SCAN+rVV10 gives ordered Mg₀.₇₅Zn₀.₂₅O (Cmmm, No. 65) (-1% biaxial strain in the (001) plane) a strain-induced change in total energy of 2.469 meV/atom and an avg. in-plane stress (+ = tension) of -4.245 GPa.
HSE06 gives PtGeTe (Pmn2₁, No. 31) a mean density of states in a window of roughly ±0.2 eV centred on EF of 0.087 states/eV per atom.
PBEsol gives V₃TiRh₂ (P4mm, No. 99) a compression modulus of 218 GPa.
OFR2 gives Hf₂CrN₃ (Immm, No. 71) (+1.5% biaxial strain in the (001) plane, other dimensions held) a mean density of states in a window of roughly ±0.2 eV centred on EF of 0.279 states/eV per atom, a spin polarization near the Fermi level of -18.36 % and a largest single-site spin moment (m_max) of 2.729 μ_B.
SOGGA predicts that Ba₃Mg₂As₄ (C2/m, No. 12) (at 6 GPa) has a computed electronic band gap of 0.00 eV.
WC predicts that VTa4NbC6 (P-3m1) has a mean density of states in a window of roughly ±0.4 eV centred on EF of 0.377 states/eV per atom.
HSE06 predicts that CuGa₂AsS₂ (I4̄m2, No. 119) (-1% uniaxial strain along [100]) has a volume of 20.2 Å³ per atom.
PBEsol predicts that TiTaAuC (R3m, No. 160) has a stiffness matrix element C13 of 148.3 GPa, a stiffness matrix element C33 of 331.9 GPa, a stiffness matrix element C44 of 59.93 GPa, an unscreened plasma energy averaged over polarisation directions of 1.823 eV, a free-carrier plasma energy in the ab plane of 1.994 eV and a Drude ħω_p (c-axis component) of 1.420 eV.
HSE06 predicts that LiCaAs (P63/mmc) (on the lattice of LiSrAs) has a computed smallest valence-to-conduction band gap at the same k-point of 1.735 eV.
SCAN predicts that AsS₂ (C2/m, No. 12) has a computed electronic band gap of 1.19 eV.
PET-OMat-S (machine-learned potential) gives YZrSnC (P3̄m1, No. 164) a volume of 20.2 Å³ per atom.
rev-vdW-DF2 predicts that LaPtGe₂Si (I4mm, No. 107) (remark: without LO-TO splitting) has an ω_max(Γ) of 354 cm⁻¹.
r2SCAN predicts that Ba₅P₄ (Cmce, No. 64) (+1.5% biaxial strain in the (001) plane) has a strain-induced change in total energy of 3.594 meV/atom and an avg. in-plane stress (+ = tension) of 1.142 GPa.
MS0 predicts that Sb₂AsS₂ (C2/m, No. 12) (remark: doubtful: it includes the strain energy of another functional's geometry) has a formation energy per atom of -0.13 eV per atom.
evGW@r²SCAN gives MgSiPSb (I212121) a computed smallest valence-to-conduction band gap at the same k-point of 1.540 eV.
DD-RSH-CAM gives NaHS (P2₁/m, No. 11) a computed smallest valence-to-conduction band gap at the same k-point of 5.629 eV.
PBEsol predicts that ordered HgSn₀.₅Ge₀.₅P₂ (I4̄, No. 82) (remark: without LO-TO splitting) has an ω_max(Γ) of 358 cm⁻¹.
HSE06 predicts that Pb₂ZnO₂Cl₂ (C2/m, No. 12) has a computed electronic band gap of 3.53 eV.
r²SCAN+D3(BJ) gives NaNb3O8 (C2/c) a formation energy per atom of -2.86 eV per atom.
TPSS gives GaAl4N2P3 (I-4m2) (remark: doubtful: it includes the strain energy of another functional's geometry) a formation energy per atom of -0.67 eV per atom.
PBEsol predicts that Sc₂AsSe (P4/mmm, No. 123) has a Debye temperature ΘD from the average sound velocity of 412.6 K.
HSE12s gives HfFeGa₅ (P4/mmm, No. 123) (-3.6% uniaxial strain along [100]) a mean density of states in a window of roughly ±0.2 eV centred on EF of 0.234 states/eV per atom, a strain-induced change in total energy of 14.46 meV/atom and a uniaxial normal stress (compression negative) of -8.385 GPa.
r2SCAN predicts that HfNi₆Sn (P6̄m2, No. 187) has an intrinsic resistivity at 300 K of 27.4 μΩ cm.
LDA gives NaGaSi (P63/mmc) a volume of 21.4 Å³ per atom.
HSE06 predicts that infinite-layer SrCuO₂ (P4/mmm, No. 123) (+0.8% biaxial strain in the (001) plane) (remark: without LO-TO splitting) has an ω_max(Γ) of 483 cm⁻¹. Experiment gives unstrained SrCuO2 (Cmcm) a highest zone-centre phonon of 580 cm⁻¹ (single crystal, polarized far-infrared reflectivity fit).
r2SCAN predicts that ordered In₀.₈Ga₀.₂As₀.₂Sb₀.₈ (R3m, No. 160) (at 3 GPa) has a volume of 30.8 Å³ per atom.
LDA predicts that BN (Fmm2, No. 42) (+4.5% shear strain between [001] and [100]) has a wavenumber of the lowest-lying optical phonon at the Brillouin zone centre (negative if imaginary) of 760.3 cm⁻¹.
LDA gives Al₂S₂Se (Imm2, No. 44) an average electron effective mass of 0.37 m_0.
HSE12s predicts that CuSe (Pmmn) (on the lattice of CuTe) (remark: doubtful) has an average Fermi velocity of 5.640 10⁵ m/s.
rVV10 predicts that Sn2TiS3Se3 (P3m1) (at 0.5 GPa) has a wavenumber of the lowest-lying optical phonon at the Brillouin zone centre (negative if imaginary) of 17.99 cm⁻¹.
HSE06 gives Pd₃Sn (Pmmn, No. 59) (on the lattice of Cu3Sn) a wavenumber of the lowest-lying optical phonon at the Brillouin zone centre (negative if imaginary) of 91.35 cm⁻¹.
LDA predicts that MoRhP (P6̄2m, No. 189) (remark: doubtful: it includes the strain energy of another functional's geometry) has a formation energy per atom of -0.66 eV per atom.